DFT results

Within r2SCAN+SOC, C3 Nb4 P1 (R-3m) is found to have a density of states N(E) averaged over approximately E$_F$ ± 0.2 eV of 0.401 states/eV per atom.
Cu3AuS2 (R32) was studied in MACE-MPA-0 (machine-learned potential), where its Voigt–Reuss–Hill shear modulus equals 4.43 GPa, its E$_{Hill}$ equals 12.69 GPa, its elastic stiffness coefficient c$_{11}$ equals 54.43 GPa, its elastic stiffness coefficient c$_{12}$ equals 41.28 GPa, its elastic stiffness coefficient c$_{13}$ equals 21.79 GPa and its elastic stiffness coefficient c$_{33}$ equals 31.02 GPa.
Within DFT-r2SCAN, Ba2 In1 Sn1 (Cm) is found to have an average volume per atom of 47.2 Å³/atom.
C1 Ga1 W2 (R3m) was studied in DFT-r2SCAN, where its elastic stiffness coefficient c$_{13}$ equals 232.9 GPa, its elastic stiffness coefficient c$_{33}$ equals 357.4 GPa, its elastic stiffness coefficient c$_{44}$ equals 138.6 GPa, its Poisson's ratio from the Hill-averaged bulk and shear moduli equals 0.327, its longitudinal acoustic velocity (polycrystalline average) equals 4.696 km s⁻¹ and its polycrystalline transverse sound velocity equals 2.381 km s⁻¹.
Co1 Ni8 Pt2 (C2/m) (biaxially strained by +1% in the (010) plane) was studied in DFT (LDA), where its density of states N(E) averaged over approximately E$_F$ ± 0.4 eV equals 1.504 states/eV per atom, its spin polarisation near the Fermi level equals -49.94 % and its maximum local spin moment equals 1.776 μ_B.
LuHBrI (P-3m1) was studied in optB88-vdW, where its lowest optical-branch frequency at the BZ center (negative for an imaginary mode) equals 20.40 cm-1.
C2 Ga2 Mn1 V3 (P-3m1) (P-3m1 configuration, 17% heteroatomic pairs) was studied in optB88-vdW (remark: doubtful: it includes the strain energy of another functional's geometry), where its ΔE$_f$ equals -0.44 eV atom⁻¹.
Mn3Pt (Pm-3n) was studied in LAK, where its calculated bandgap equals 0.00 eV. In the lab, Mn3Pt (cubic L1_2, Pm-3m) shows a band gap of 0 eV (metallic, no gap).
Fe1 Hf1 Sb1 (P6$_3$mc) was studied in optB88-vdW, where its density of states N(E) averaged over approximately E$_F$ ± 0.2 eV equals 0.685 states/eV per atom, its spin polarisation near the Fermi level equals -85.75 % and its maximum local spin moment equals 1.051 μ_B.
As1 La4 Se7 (P-4m2) was studied in HISS, where its average volume per atom equals 25.4 Å³/atom.
Within HSE06+D3(BJ), C$_{10}$H$_4$Cl$_2$N$_4$S$_4$ (P2$_1$/c) is found to have a calculated bandgap of 1.61 eV.
C4 F12 O5 Sb2 (C2/c) (at 1 GPa) was studied in r2SCAN+D3(BJ), where its lattice constant a equals 12.17 Å, its b lattice parameter equals 13.31 Å, its lattice parameter c equals 8.798 Å, its density equals 3.347 g/cm^3, its mean nearest-neighbor separation equals 1.519 Å and its shortest C–neighbor distance in the first coordination shell equals 1.252 Å.